DFT results

Formula & Space group & Case & experimental value & Method & Remark & Result \\
\hline
La₂SeO₆ & C2/c, monoclinic & - & - & DFT-PBEsol & - & volume 14 Å³/atom \\
GaAlNP & Pmm2 & - & - & DFT-PBEsol & - & lattice constant a 3.488 Å; lattice constant b 3.530 Å; lattice constant c 4.895 Å \\
jacutingaite (Pt₂HgSe₃) & - & substitutional Au on the Pt site (Au_Pt) (6-fold site), 25% Au & - & DFT-PBEsol & - & density of states within about 0.4 eV of the Fermi level 0.285 states/eV per atom \\
Co2FeSi & Fm-3m & (110) surface, 7.9 Å film & - & DFT-PBE & - & density of states within about 0.2 eV of the Fermi level 0.593 states/eV per atom; spin polarisation near the Fermi level -20.73 %; largest spin moment on one atom 2.929 μB \\
HfNbAlC (101̄0) surface & P3̄m1, trigonal & 8.3 Å film & - & DFT-r2SCAN & - & calculated band gap 0.0 eV \\
LiYAlSi2 & Imm2 & (100) surface, 4.0 Å film & - & DFT-PBE & - & surface energy 1.0 J/m2 \\
CsKBa₄As₂Br₄ & Imm2, orthorhombic & - & - & DFT-PBE & - & shear modulus (Hill average) 9.64 GPa; Young's modulus (Hill average) 24.90 GPa; highest zone-centre vibration of the computed cell 156.2 cm⁻¹; energy of mixing from CsBa2AsBr2 and KBa2AsBr2 in the P-6m2 structure 2.839 meV/atom \\
AlSe & P6̄m2, hexagonal & substitutional S on the Se site (S_Se) (site 2 of 2), 1 in 16 & - & rev-vdW-DF2 & - & substitution energy -0.5 eV \\
BeGeAs₂ (112̄0) surface & R3m, rhombohedral & 7.6 Å film & - & DFT (LDA) & - & surface energy 0.9 J/m2 \\
cubic RbBH4 & F-43m & (001) surface, 10.4 Å film & - & DFT-r2SCAN & - & electron affinity 0.5 eV \\
MgZnSe₂ & - & slab model of the (112̄0) surface, about 8 Å thick, with Te for the outermost Se & - & HSE06@PBE & - & calculated smallest direct gap 3.284 eV \\
alumotantite (AlTaO₄) & - & - & - & SCAN & - & calculated widest gap near the Fermi level 3.816 eV; calculated gap between filled and empty levels 3.816 eV \\
hexagonal CsMgCl3 & P63/mmc & (11-20) surface, 11.2 Å film & - & AM05 & - & electron affinity 1.5 eV \\
Pd₄Co₂Si₃ (010) surface & Amm2, orthorhombic & 10.3 Å film & - & DFT-PBEsol & - & net magnetic moment 0.1 μB/atom \\
HfTiSe₂Te₂ & Pm, monoclinic & substitutional Cl on the Te site (Cl_Te) (next to 1 Hf and 2 Ti), 1 in 8 & - & r²SCAN+D3(BJ) & - & lattice constant a 6.438 Å; lattice constant b 3.742 Å; lattice constant c 6.469 Å; mean distance from the doped site to its 3 nearest neighbours 2.644 Å; change in volume per atom -0.958 % \\
V₂CP MAX phase & P6₃/mmc, hexagonal & - & - & DFT-PBEsol & - & volume 11 Å³/atom \\
Y₂ScGaN₄ (112̄0) surface & R3m, rhombohedral & 8.2 Å film & - & DFT-PBEsol & - & electron affinity 2.5 eV \\
zinc-blende AlN & - & - & AlN (P63mc): volume 10.43 Å³/atom (diffraction) & PET-MAD-S 1.6 (machine-learned potential) & - & volume 10 Å³/atom \\
HfTa (112̄0) surface & R3̄m, rhombohedral & 10.6 Å film & - & DFT-PBEsol & - & mean distance to the nearest neighbour 2.873 Å; distance between the film's outermost nuclei 9.171 Å; shortest distance between two atoms 2.715 Å \\
A-type Y2O3 & P-3m1 & - & Y2O3 (Ia-3): volume 14.90 Å³/atom (295 K, diffraction) & DFT-r2SCAN & - & volume 14 Å³/atom \\
AsSbCl3I3 & P3 & sheet, 1 layer & - & DFT-HSE06 & doubtful & electron affinity 3.7 eV \\
NiAgAl₂ (112̄0) surface & R3̄m, rhombohedral & 7.0 Å film & - & MACE-MPA-0 (machine-learned potential) & - & surface energy 1.1 J/m2 \\
B₂PN & P4̄m2, tetragonal & - & - & SevenNet-l3i5 (machine-learned potential) & - & volume 8 Å³/atom \\
In₃AsSb₂ (010) surface & Imm2, orthorhombic & 6.8 Å film & - & DFT-HSE06 & - & ionization energy 5.1 eV \\
cobalt blue (CoAl₂O₄) & - & neutral O-site vacancy (V_O), 56-atom cell & CoAl2O4 (Fd-3m): band gap 3.9 eV (powder, nanostructure, diffuse reflectance) & DFT-PBE & - & calculated widest gap near the Fermi level 0.783 eV; calculated gap between filled and empty levels 0.783 eV \\
Cu₂SO₄ & Fddd, orthorhombic & two-dimensional crystal, 2 layers & - & rVV10 & - & hole mass (harmonic mean over directions) 2.191 m_e \\
Ga₂GeSiO₇ & Cm, monoclinic & - & - & PBE+D3(BJ) & - & volume 11 Å³/atom \\
CrB-type ZrSi (001) surface & - & 9.4 Å film & - & DFT-PBE & - & work function 3.6 eV \\
β-LiGaO₂ & - & - & volume 10.75 Å³/atom (diffraction) & DFT-r2SCAN & - & volume 11 Å³/atom \\
Cu2Sb-type Fe₂As (100) surface & - & 3.7 Å film & - & DFT-r2SCAN & doubtful: it includes the strain energy of another functional's geometry & surface energy 1.0 J/m2 \\
ZrSnS₂Se₂ & Pm, monoclinic & - & - & PBE+D3(BJ) & - & volume 24 Å³/atom \\
PdTeSe & P3m1, trigonal & substitutional P on the Se site (P_Se), 25% P & - & DFT-r2SCAN & - & density of states within about 0.4 eV of the Fermi level 0.364 states/eV per atom \\